Calculated properties

DFT (PBEsol) gives fluorite PaO2 a volume per atom of 13 Å3/atom. Experimentally, it has a volume of 14.00 Å³/atom (diffraction).